Computed values

compound, symmetry, theory, remark, result, lab value
orthorhombic Mn3MoN4, "Pmn21, orthorhombic", hybrid DFT (HSE06), -, largest atom-resolved magnetic moment 3.96 Bohr magnetons; magnetization 0.00 T; energy advantage of parallel spin alignment over the best alternative arrangement -180 meV per magnetic atom, -
tetragonal La2InO2, "I4/mmm, tetragonal", r2SCAN+rVV10, -, largest atom-resolved magnetic moment 0.64 Bohr magnetons; magnetization 0.00 T; energy advantage of parallel spin alignment over the best alternative arrangement -31 meV per magnetic atom, -
trigonal Sc2Hf4Ta2C7, "P-3m1, trigonal", DFT (r2SCAN), -, largest atom-resolved magnetic moment 0.10 Bohr magnetons; magnetization 0.00 T; Fermi-level spin polarization magnitude 0.00 %; energy advantage of parallel spin alignment over the best alternative arrangement -32 meV per magnetic atom, -
orthorhombic W7O16, "Imm2, orthorhombic", r2SCAN+U, -, largest atom-resolved magnetic moment 1.35 Bohr magnetons; magnetization 0.42 T; Fermi-level spin polarization magnitude 100 %; energy advantage of parallel spin alignment over the best alternative arrangement 14 meV per magnetic atom, -
monoclinic Ti2PbBi, "C2, monoclinic", DFT (r2SCAN), -, largest atom-resolved magnetic moment 0.77 Bohr magnetons; magnetization 0.00 T; Fermi-level spin polarization magnitude 0.00 %; energy advantage of parallel spin alignment over the best alternative arrangement -31 meV per magnetic atom, -
Tl2Mn2O7, Fd-3m, DFT (r2SCAN), -, largest atom-resolved magnetic moment 2.55 Bohr magnetons; magnetization 0.58 T; energy advantage of parallel spin alignment over the best alternative arrangement 5 meV per magnetic atom, "ordered moment 2.91 μB (for Mn, neutron diffraction), saturation magnetisation 0.4 T"
cubic PbCu4Au3O12, "Im-3, cubic", hybrid DFT (HSE06), -, largest atom-resolved magnetic moment 1.02 Bohr magnetons; magnetization 0.06 T, -
triclinic LiZn6Mo16TcO56, "P1, triclinic", DFT (r2SCAN), the magnetic order is undecided, largest atom-resolved magnetic moment 0.84 Bohr magnetons; magnetization 0.02 T; energy advantage of parallel spin alignment over the best alternative arrangement 0.0 meV per magnetic atom, -
monoclinic Bi23MoAs8Se24, "Cm, monoclinic", r2SCAN+rVV10, the magnetic order is undecided, largest atom-resolved magnetic moment 2.07 Bohr magnetons; magnetization 0.02 T; energy advantage of parallel spin alignment over the best alternative arrangement 0.0 meV per magnetic atom, -
Fe3Rh2Ga, P4/mmm, DFT (r2SCAN), -, largest atom-resolved magnetic moment 3.17 Bohr magnetons; magnetization 1.46 T; Fermi-level spin polarization magnitude 43 %; energy advantage of parallel spin alignment over the best alternative arrangement 30 meV per magnetic atom, -
tetragonal Ba2Sc8Co3Ir5, "I4/mmm, tetragonal", DFT (r2SCAN), -, largest atom-resolved magnetic moment 1.41 Bohr magnetons; magnetization 0.00 T; Fermi-level spin polarization magnitude 0.00 %; energy advantage of parallel spin alignment over the best alternative arrangement -18 meV per magnetic atom, -
Mg35Mn4GeO40, C2/m, r2SCAN+U, -, largest atom-resolved magnetic moment 4.23 Bohr magnetons; magnetization 0.00 T; energy advantage of parallel spin alignment over the best alternative arrangement -48 meV per magnetic atom, -
cubic Fe10GaB3, "Fm-3m, cubic", DFT (r2SCAN), -, largest atom-resolved magnetic moment 2.57 Bohr magnetons; magnetization 1.82 T; Fermi-level spin polarization magnitude 26 %; energy advantage of parallel spin alignment over the best alternative arrangement 162 meV per magnetic atom, -
BaFe8CoSi4, I4/mcm, DFT (r2SCAN), the magnetic order is undecided, largest atom-resolved magnetic moment 2.79 Bohr magnetons; magnetization 1.34 T; Fermi-level spin polarization magnitude 33 %; energy advantage of parallel spin alignment over the best alternative arrangement 3 meV per magnetic atom, -
tetragonal CuFeS2, "I-42d, tetragonal", r2SCANh, -, largest atom-resolved magnetic moment 3.59 Bohr magnetons; magnetization 0.00 T, ordered moment 3.85 μB (for Fe)
tetragonal FeCo3Al2, "P4/mmm, tetragonal", DFT (r2SCAN), -, largest atom-resolved magnetic moment 3.03 Bohr magnetons; magnetization 0.89 T; Fermi-level spin polarization magnitude 40 %; energy advantage of parallel spin alignment over the best alternative arrangement 21 meV per magnetic atom, -